Calculated properties

| Formula | Space group | Case | Functional | Result | expt. |
|---|---|---|---|---|---|
| Cu2HgI4 | P-42m | - | PBEsol | density 6.167 g/cm³; mean distance to the nearest neighbour 2.615 Å; lattice constant a 5.999 Å; lattice constant c 6.250 Å; mean distance from the Cu site to its 4 nearest neighbours 2.581 Å | a = 6.08, c = 6.135 Å (diffraction); Cu2HgI4 (α, tetragonal): density = 6.116 g/cm³ |
| K2I3Br | C2/m | - | PBEsol | density 3.010 g/cm³; mean distance to the nearest neighbour 3.108 Å; lattice constant a 9.505 Å; lattice constant b 5.197 Å; lattice constant c 12.77 Å; β of the conventional cell 109.5 ° | - |
| Ta3NbS8 | R-3m | - | r2SCAN+D3(BJ) | density 6.233 g/cm³; mean distance to the nearest neighbour 2.464 Å; lattice constant a 6.728 Å; lattice constant c 18.19 Å; mean distance from the S site to its 3 nearest neighbours 2.467 Å | - |
| AsLi$_2$O$_4$Tl | I$\bar{4}$2m | - | HSE06 | density 5.491 g/cm³; mean distance to the nearest neighbour 1.929 Å; lattice constant a 5.368 Å; lattice constant c 7.497 Å; mean distance from the O site to its first shell of neighbours 1.696 Å | - |
| LaSc$_2$Si$_6$ | P6/mmm | - | PBEsol | density 4.075 g/cm³; mean distance to the nearest neighbour 2.509 Å; lattice constant a 7.056 Å; lattice constant c 3.755 Å; mean distance from the Sc site to its 12 nearest neighbours 2.992 Å | - |
| Al$_3$HfInV$_2$ | Fmm2 | - | r²SCAN | density 6.883 g/cm³; mean distance to the nearest neighbour 2.638 Å; lattice constant a 5.189 Å; lattice constant b 9.486 Å; lattice constant c 9.334 Å; mean distance from In to its 9 nearest neighbours 2.769 Å | - |
| ScSi$_2$Ti$_2$ | P4/mbm | - | r²SCAN | density 4.030 g/cm³; mean distance to the nearest neighbour 2.569 Å; lattice constant a 6.923 Å; lattice constant c 3.385 Å; mean distance from the Ti site to its 6 nearest neighbours 2.656 Å | - |
| Bi$_2$Se$_7$Sr$_2$ | Imma | - | r²SCAN | density 5.624 g/cm³; mean distance to the nearest neighbour 2.889 Å; lattice constant a 11.03 Å; lattice constant b 11.24 Å; lattice constant c 10.92 Å; mean distance from the Se site to its first shell of neighbours 2.817 Å | - |
| LiNbO$_3$ | P$\bar{1}$ | - | r²SCAN | density 3.990 g/cm³; mean distance to the nearest neighbour 1.944 Å; lattice constant a 5.077 Å; lattice constant b 5.169 Å; lattice constant c 5.314 Å; mean distance from Nb to its 6 nearest neighbours 1.997 Å | LiNbO3 (trigonal 3m, R3c): density = 4.64 g/cm³ (single crystal) |
| Mo$_2$NbRu$_9$ | P$\bar{3}$m1 | - | r²SCAN | density 11.66 g/cm³; mean distance to the nearest neighbour 2.693 Å; lattice constant a 5.434 Å; lattice constant c 6.655 Å; mean distance from Nb to its 12 nearest neighbours 2.733 Å; mean distance from Mo to its 12 nearest neighbours 2.709 Å | - |
| ordered Zr$_2$Si$_{0.5}$Sn$_{0.5}$ | I422 | - | r²SCAN | density 6.683 g/cm³; mean distance to the nearest neighbour 2.863 Å; lattice constant a 6.806 Å; lattice constant c 5.490 Å; mean distance from the Si site to its 10 nearest neighbours 2.887 Å | - |
| CaO$_8$P$_2$Zr | P$\bar{3}$m1 | - | HSE06 | density 3.342 g/cm³; mean distance to the nearest neighbour 1.657 Å; lattice constant a 5.216 Å; lattice constant c 6.775 Å; mean distance from the Ca site to its 12 nearest neighbours 2.800 Å | - |
| CdMg$_2$Ni$_3$Zn$_2$ | Immm | - | r²SCAN | density 6.989 g/cm³; mean distance to the nearest neighbour 2.561 Å; lattice constant a 3.389 Å; lattice constant b 4.050 Å; lattice constant c 16.19 Å; mean distance from the Ni site to its 12 nearest neighbours 2.722 Å | - |
| La2Pd3 | Immm | - | PBEsol | density 9.131 g/cm³; mean distance to the nearest neighbour 2.794 Å; lattice constant a 4.789 Å; lattice constant b 5.470 Å; lattice constant c 8.290 Å; mean distance from the La site to its 15 nearest neighbours 3.338 Å | - |
| AuKO$_2$ | Cmcm | - | HSE06 | density 5.640 g/cm³; mean distance to the nearest neighbour 2.165 Å; lattice constant a 4.407 Å; lattice constant b 12.00 Å; lattice constant c 5.971 Å; mean distance from the K site to its 6 nearest neighbours 2.818 Å | AuKO2 (Pmmm): density = 7.06 g/cm³ (X-ray powder diffraction) |
| HfSSe$_5$V$_2$ | P3m1 | - | r2SCAN+D3(BJ) | density 6.087 g/cm³; mean distance to the nearest neighbour 2.526 Å; lattice constant a 3.522 Å; lattice constant c 17.97 Å; mean distance from the V site to its 6 nearest neighbours 2.516 Å | - |
| GaAlAsN | Pmc21 | - | r²SCAN | density 4.838 g/cm³; mean distance to the nearest neighbour 2.079 Å; lattice constant a 3.535 Å; lattice constant b 6.192 Å; lattice constant c 5.820 Å; mean distance from the N site to its 4 nearest neighbours 1.988 Å | - |
| Sn2W2S3Se5 | Pm | - | rVV10 | density 6.458 g/cm³; mean distance to the nearest neighbour 2.596 Å; lattice constant a 6.274 Å; lattice constant b 3.557 Å; lattice constant c 12.63 Å; β of the conventional cell 91.25 ° | - |
| Pb2IrO3 | Immm | - | r²SCAN | density 11.43 g/cm³; mean distance to the nearest neighbour 2.152 Å; lattice constant b 3.824 Å; lattice constant c 13.01 Å; mean distance from the Pb site to its 7 nearest neighbours 2.680 Å | - |
| LuO$_6$PSr$_2$ | Fm$\bar{3}$m | - | r²SCAN | density 6.750 g/cm³; mean distance to the nearest neighbour 1.976 Å; lattice constant a 7.773 Å; mean distance from the P site to its 6 nearest neighbours 1.726 Å | - |
| rock-salt PbS | - | - | rVV10 | density 7.234 g/cm³; mean distance to the nearest neighbour 3.017 Å; lattice constant a 6.034 Å; mean distance from the Pb site to its 2 nearest neighbours 3.017 Å | density = 7.5 g/cm³ (300 K), a = 5.908 Å (rock salt, 1.2 K, neutron powder diffraction) |
| HgO$_2$Sr | P6$_3$/mmc | - | r²SCAN | density 6.575 g/cm³; lattice constant a 3.834 Å; lattice constant c 12.71 Å; mean distance from the Sr site to its 6 nearest neighbours 2.524 Å | - |
| CaF$_6$Na$_2$Zn | Fm$\bar{3}$m | - | r²SCAN | density 3.028 g/cm³; mean distance to the nearest neighbour 2.207 Å; lattice constant a 8.350 Å; mean distance from the Na site to its 12 nearest neighbours 2.954 Å | - |
| Nowotny–Juza AsLiZn | - | +1% strain applied along the [110] axis | r²SCAN | density 4.718 g/cm³; mean distance to the nearest neighbour 2.555 Å; shortest distance from Li to its first shell of neighbours 2.556 Å; longest distance from Li to its first shell of neighbours 2.569 Å; mean transverse strain -0.179 % | unstrained AsLiZn (zincblende, F-43m): density = 4.58 g/cm³ |